{"compound": "Au2ZrAl", "space_group": "P4/mmm, No. 123", "method": "MS1", "calculated band gap [eV]": 0.0}
{"compound": "Al2In2BiAsSb2", "space_group": "Fmm2, No. 42", "method": "r²SCAN", "calculated band gap [eV]": 0.5}
{"compound": "Cu2HgTiSSe3", "space_group": "Cm, No. 8", "method": "LDA", "remark": "doubtful: the gap is so narrow that the bands may be crossed or inverted", "calculated band gap [eV]": 0.1}
{"compound": "GeS2", "space_group": "Fdd2", "system": "+3% shear strain between [001] and [010]", "method": "PBE0", "calculated band gap [eV]": 4.3, "lab value": "unstrained GeS2 (amorphous, glass): optical gap = 3.2 eV (approximate)"}
{"compound": "KCoSe2", "space_group": "R-3m, No. 166", "method": "DD-RSH-CAM", "calculated band gap [eV]": 2.0}
{"compound": "cesium lead bromide", "space_group": "R-3c, No. 167", "method": "GW (G0W0@r2SCAN)", "calculated band gap [eV]": 3.4}
{"compound": "InAl2N3", "space_group": "P-3m1, No. 164", "system": "ε_[11-20] = +0.8%, uniaxial", "method": "HSE06", "calculated band gap [eV]": 3.8}
{"compound": "CaAgCuSi2", "space_group": "I-4m2, No. 119", "system": "at a pressure of 6 GPa", "method": "r²SCAN", "calculated band gap [eV]": 0.0}
{"compound": "Ca3Al2GaSi2NbO14", "space_group": "C2, No. 5", "method": "r2SCANh", "calculated band gap [eV]": 5.3}
{"compound": "ScGaAlN3", "space_group": "I4mm, No. 107", "system": "ε_[001] = +0.8%, uniaxial", "method": "PBEsol", "calculated band gap [eV]": 0.7}
{"compound": "VPd5", "space_group": "Cmmm", "method": "WC", "calculated band gap [eV]": 0.0}
{"compound": "LiScC", "space_group": "F-43m", "system": "+2% uniaxial strain along [111], other dimensions held", "method": "mTASK", "calculated band gap [eV]": 1.6}
{"compound": "gamma-GaSe", "space_group": "R3m", "method": "PBE0", "calculated band gap [eV]": 2.5, "lab value": "band gap = 2.0 eV"}
{"compound": "Rh2ZnIn", "space_group": "P4/mmm, No. 123", "system": "-2% (110) biaxial strain", "method": "HISS", "calculated band gap [eV]": 0.0}
{"compound": "ordered CdS0.8Se0.2", "space_group": "R3m, No. 160", "method": "HSE06", "calculated band gap [eV]": 1.7}
{"compound": "AlB2-type MgB2", "space_group": "P6/mmm", "system": "+3% uniaxial strain along [11-20], other dimensions held", "method": "HSE06", "calculated band gap [eV]": 0.0, "lab value": "unstrained MgB2 (P6/mmm): band gap = 0 eV (a metal, no gap)"}